{"compound": "TaNbVC2", "space_group": "R3m", "system": "+2.25% uniaxial strain along [0001]", "method": "r2SCAN", "a-axis length [Å]": 3.075, "c lattice constant [Å]": 22.15, "ρ [g/cm³]": 9.581, "average distance from each atom to its closest neighbor [Å]": 2.150, "minimum first-shell distance around Ta [Å]": 2.150, "maximum first-shell bond length around tantalum [Å]": 2.150}
{"compound": "B2 cobalt monoaluminide", "experiment": "a = 2.86 Å, density 6.07 g/cm³ (pycnometric)", "method": "PBEsol", "a-axis length [Å]": 2.830, "ρ [g/cm³]": 6.295, "average distance from each atom to its closest neighbor [Å]": 2.451}